## KMnO4 in R3m, no spin
DFT-r2SCAN results
crystallographic density D_x: 2.60 g/cc
cohesive energy E_c: 4.12 eV/atom
lab value: KMnO4 (Pnma): density 2.7 g/cm³ (given as specific gravity), cohesive energy 2203.8 kJ/mol (298 K)

## YAl₂Si₂ in P3̄m1, trigonal
DFT-r2SCAN results
K_0: 83 GPa

## Na₃FeV₂O₈ in P3̄, trigonal
DFT-r2SCAN results
crystallographic density D_x: 3.36 g/cc
energy relative to the most stable decomposition products: 28 meV/atom
cohesive energy E_c: 5.15 eV/atom

## shandite Rh₃Sn₂S₂
DFT-r2SCAN results
total magnetic moment per atom: 0.08 μ_B/atom

## LiTlMoO₄ in P6₃, hexagonal
DFT-r2SCAN results
volume per atom: 17.9 Å³ per atom

## V₂OF₂ in C2/c, monoclinic
r2SCAN+U+rVV10 results
heat of formation: -2.51 eV/atom

## Li₃CrF₆ in R3, rhombohedral
DFT-HSE06 results
Heyd–Scuseria–Ernzerhof (HSE06) energy gap E_g: 6.00 eV

## Dion–Jacobson layered perovskite CsBa₂Ta₃O₁₀
DFT-r2SCAN results
heat of formation: -3.17 eV/atom

## SrMnFe₃O₇ in Cc, monoclinic
r2SCAN+U results
largest atomic magnetic moment: 3.92 μB
μ_0M: 0.00 T
energy by which FM order is favored over the best competing order: -240 meV per magnetic atom

## Zr₃VSb₅ in P6₃/mcm, hexagonal
DFT-PBE results
total magnetic moment per atom: 0.00 μ_B/atom

## rock salt EuSe in Fm3̄m, cubic
DFT-HSE06 results
calculated electronic band gap: 0.95 eV
lab value: band gap 1.8 eV (NaCl structure, 4f7 to 4f6(5d6s)1 gap)

## Cs₂V₅O₁₃ in I4mm, tetragonal
r2SCAN+U results
volume per atom: 17.9 Å³ per atom

## HfNiSi in Pnma, orthorhombic
DFT-PBEsol results
crystallographic density D_x: 10.31 g/cc
density of states at the Fermi energy: 0.15 per eV per atom

## (CH₃OF)(HCl) in P2₁, monoclinic
r2SCAN+D4 results
heat of formation: -0.81 eV/atom

## Mn4Co4BP3 in Pm
DFT-r2SCAN results
calculated electronic band gap: 0.00 eV

## Co₂MoCl₇ in Cmcm, orthorhombic
DFT-PBE results
volume per atom: 27.3 Å³ per atom

## Ca₃NF₃ in Pm3̄m, cubic
r2SCAN+rVV10 results
volume per atom: 15.4 Å³ per atom

## CaThN₂ in I4₁/amd, tetragonal
DFT-r2SCAN results
heat of formation: -1.64 eV/atom

## SrCaMnN₃ in Cc, monoclinic
DFT-r2SCAN results
current spin polarization P (maximized over direction): 0.0 %
maximum altermagnetic spin splitting: 0.00 eV
avg. altermagnetic splitting ΔE_avg: 0.000 eV
energy by which the lowest altermagnetic ordering is favored over its best non-AM competitor: -0.4 meV per magnetic atom

## H₂O in P4₂nm, tetragonal, no spin
r2SCAN+rVV10 results
volume per atom: 6.1 Å³ per atom
lab value: H2O (R-3): volume 8.45 Å³/atom (diffraction)

## CoAsS in Pca21
DFT-r2SCAN results
modulus of elasticity in shear: 120.1 GPa
elastic modulus (E): 282 GPa

## KCu₄As₂ in R3̄m, rhombohedral
DFT-r2SCAN results
total magnetic moment per atom: 0.00 μ_B/atom

## Ag₂CaSiS₄ in I4̄2m, tetragonal
DFT-HSE06 results
calculated minimum direct energy gap: 2.07 eV

## Na₂MnGeS₄ in I4̄, tetragonal
DFT-r2SCAN results
K_0: 32 GPa

## Bi₂MnTe₃I₂ in R3̄m, rhombohedral
r2SCAN+rVV10 results
crystallographic density D_x: 6.56 g/cc
energy relative to the most stable decomposition products: 15 meV/atom
cohesive energy E_c: 2.83 eV/atom

## double perovskite Sr₂MnTeO₆ in P2₁/c, monoclinic
r2SCAN+U results
crystallographic density D_x: 5.78 g/cc

## CsSrF₃ in P4/mbm, tetragonal
DFT-r2SCAN results
heat of formation: -3.67 eV/atom

## RbSb2O5F in I-4m2
r2SCAN+rVV10 results
total magnetic moment per atom: 0.00 μ_B/atom

## Pa₂OsSe in R3̄m, rhombohedral
DFT-r2SCAN results
K_0: 105 GPa

## CuCd₂O₂Cl₂ in I4/mmm, tetragonal
r2SCAN linear response results
spin-wave bandwidth (linear response): 491 meV
Weiss constant θ from linear-response J_ij: -247 K
spin-wave velocity (linear response): 166.0 km/s
mean-field Néel temperature T_N from linear-response theory: 466 K

## RbScSe₂ in C2/c, monoclinic
r2SCAN+rVV10 results
remark: the crystal is unstable
reaction energy for release of solid selenium: 2.51 eV per Se atom

## MnBe₂P₂ in P4₂/nmc, tetragonal
r2SCAN+rVV10 results
heat of formation: -0.38 eV/atom